Simulation summary

We ran r2SCAN on stannite-type SnCdCu₂Te₄ (+1.5% uniaxial strain along [100]) (remark: without LO-TO splitting) and found that its top zone-centre optical mode is 186 cm^-1. Experimentally, unstrained SnCdCu2Te4 (I-42m) has a highest zone-centre phonon of 196 cm⁻¹ (powder, Raman). When Pb₃SnS₈ (P422, No. 89) is calculated with HSE06 (remark: doubtful), the calculated band gap E_g is 0.46 eV. We ran PBEsol on low-pressure Mg₃BN₃ (remark: without LO-TO splitting) and found that its top zone-centre optical mode is 1811 cm^-1. When OsO4 (I-42m) (at 6 GPa) is calculated with PET-OMat-S+D3(BJ) (machine-learned potential) (remark: without LO-TO splitting), the top zone-centre optical mode is 1019 cm^-1. We ran PET-MAD-S 1.6+D3(BJ) (machine-learned potential) on B6AsP3Sb2 (P1) and found that its softest optical mode frequency at q = 0 (negative if unstable) is 124.9 cm^-1. When TiHfSi₂ (Pmn2₁, No. 31) is calculated with PBEsol, the density of electronic states g(E) within roughly 0.2 eV on either side of the Fermi level is 0.271 states/eV per atom. We ran r2SCAN on Au₂InSb (Pm, No. 6) (+0.75% uniaxial strain along [010]) (remark: without LO-TO splitting) and found that its top zone-centre optical mode is 141 cm^-1. We ran TASK on GaAl₂Lu₂N₅ (R3̄m, No. 166) and found that its calculated E_g^dir is 2.983 eV. We ran PBEsol on W7Ir (Pm-3) and found that its softest optical mode frequency at q = 0 (negative if unstable) is 99.72 cm^-1, its total EPC strength λ is 0.705 and its electronic MFP λ_e (T = 300 K) is 3.728 nm. We ran HISS on AlInZr₂ (P4/mmm, No. 123) (+0.5% biaxial strain in the (100) plane) and found that its density of electronic states g(E) within roughly 0.2 eV on either side of the Fermi level is 0.470 states/eV per atom, its average v_F is 5.587 10⁵ m/s, its E_strained − E_unstrained is 0.821 meV per atom and its avg. in-plane stress (+ = tension) is 1.238 GPa. When AuLiS (Cmcm, No. 63) is calculated with r2SCAN (remark: doubtful: it relaxed to a cell whose proportions differ from the given one's by over 8%; without LO-TO splitting), the top zone-centre optical mode is 392 cm^-1. We ran MACE-MPA-0 (machine-learned potential) on Hf₃MgP₄ (Pm3̄m, No. 221) and found that its volume per atom is 17.9 A^3/atom. We ran r2SCAN on TlKRb₂Cl₄ (P2/m, No. 10) and found that its volume per atom is 34.2 A^3/atom. We ran LAK on In₄V₂Hf (I4/mmm, No. 139) and found that its density of electronic states g(E) within roughly 0.4 eV on either side of the Fermi level is 0.569 states/eV per atom. We ran optPBE-vdW on CuKO (I4/mmm, No. 139) and found that its calculated band gap E_g is 1.34 eV. We ran HSE06 on Sn₂Rh₂Sr (Fmmm, No. 69) and found that its density of electronic states g(E) within roughly 0.4 eV on either side of the Fermi level is 0.316 states/eV per atom.